DFT results

CaBrO2(ClO2) (C2) by HSE06, on the structure from r²SCAN, of the electrons alone, at long wavelengths -> HSE06 birefringence 0.263, n (HSE06) 1.675
monoclinic CaICl₃ (P2/m, no. 10) by HSE06, on the structure from r²SCAN+rVV10, of the electrons alone, at long wavelengths -> HSE06 birefringence 0.483, n (HSE06) 1.776
orthorhombic strontium bismuth tantalate (Cmc2₁, no. 36) by HSE06, on the structure from r²SCAN, of the electrons alone, at long wavelengths -> HSE06 birefringence 0.035, n (HSE06) 2.207 [lab value: SrBi2Ta2O9 (Cmc21): refractive index = 2.25 (film, at 1064 nm)]
tetragonal Cd₆Nb₆O₁₉Se₂ (I4̄2d, no. 122) by HSE06, on the structure from r²SCAN, of the electrons alone, at long wavelengths -> HSE06 birefringence 0.022, n (HSE06) 2.289
SrGeN2 (R-3m) by HSE06, on the structure from r²SCAN+rVV10, of the electrons alone, at long wavelengths -> HSE06 birefringence 0.142, n (HSE06) 2.649
monoclinic MgCd(SCN)₄ (P2₁, no. 4) by HSE06, on the structure from r²SCAN, of the electrons alone, at long wavelengths -> HSE06 birefringence 0.203, n (HSE06) 1.502
orthorhombic cadmium tellurite (CdTeO₃) (Pnma, no. 62) by HSE06, on the structure from r²SCAN, of the electrons alone, at long wavelengths -> HSE06 birefringence 0.114, n (HSE06) 2.067
K2Zr(BO3)2 (R-3m) by HSE06, on the structure from r²SCAN, of the electrons alone, at long wavelengths -> HSE06 birefringence 0.154, n (HSE06) 1.709
monoclinic Cs₂BrCl₅ (P2/m, no. 10) by HSE06, on the structure from r²SCAN+rVV10, of the electrons alone, at long wavelengths -> HSE06 birefringence 0.632, n (HSE06) 1.814
triclinic Zn₂PO₄ (P1̄, no. 2) by HSE06, on the structure from r²SCAN, of the electrons alone, at long wavelengths -> HSE06 birefringence 0.084, n (HSE06) 1.691
rock-salt lithium chloride by HSE06, on the structure from r²SCAN+rVV10, of the electrons alone, at long wavelengths -> HSE06 birefringence 0.000, n (HSE06) 1.690 [lab value: refractive index = 1.662 (at 589.3 nm, immersion method)]
tetragonal BeSiAs₂ (P4̄m2, no. 115) by HSE06, on the structure from r²SCAN, of the electrons alone, at long wavelengths -> HSE06 birefringence 0.011, n (HSE06) 3.079
rhombohedral SnCN₂ (R3̄m, no. 166) by HSE06, on the structure from r²SCAN, of the electrons alone, at long wavelengths -> HSE06 birefringence 1.105, n (HSE06) 2.652
trigonal LaBeO(BO₃) (P3, no. 143) by HSE06, on the structure from r²SCAN, of the electrons alone, at long wavelengths -> HSE06 birefringence 0.089, n (HSE06) 1.876
LiSb(CO3)2 (R-3) by HSE06, on the structure from r²SCAN, of the electrons alone, at long wavelengths -> HSE06 birefringence 0.373, n (HSE06) 1.933
orthorhombic CaLaO(BO₃) (Pnma, no. 62) by HSE06, on the structure from r²SCAN, of the electrons alone, at long wavelengths -> HSE06 birefringence 0.027, n (HSE06) 1.738
rhombohedral ZrSnO₃ (R3m, no. 160) by HSE06, on the structure from r²SCAN, of the electrons alone, at long wavelengths -> HSE06 birefringence 0.090, n (HSE06) 2.240
BiTaO4 (Pnna) by HSE06, on the structure from r²SCAN, of the electrons alone, at long wavelengths -> HSE06 birefringence 0.057, n (HSE06) 2.237
monoclinic K₂BrCl₅ (P2₁/m, no. 11) by HSE06, on the structure from r²SCAN+rVV10, of the electrons alone, at long wavelengths -> HSE06 birefringence 0.433, n (HSE06) 1.790
rhombohedral sodium metaborate (NaBO₂) (R3̄c, no. 167) by HSE06, on the structure from r²SCAN, of the electrons alone, at long wavelengths -> HSE06 birefringence 0.110, n (HSE06) 1.526 [lab value: refractive index = 1.461 (at 589 nm, least principal value)]
tetragonal zinc cadmium thiocyanate (CdZn(SCN)₄) (I4̄, no. 82) by HSE06, on the structure from r²SCAN, of the electrons alone, at long wavelengths -> HSE06 birefringence 0.116, n (HSE06) 1.757
rhombohedral K₂Hf(BO₃)₂ (R3̄m, no. 166) by HSE06, on the structure from r²SCAN, of the electrons alone, at long wavelengths -> HSE06 birefringence 0.138, n (HSE06) 1.687
B3 beryllium selenide by HSE06, on the structure from r²SCAN, of the electrons alone, at long wavelengths -> HSE06 birefringence 0.000, n (HSE06) 2.359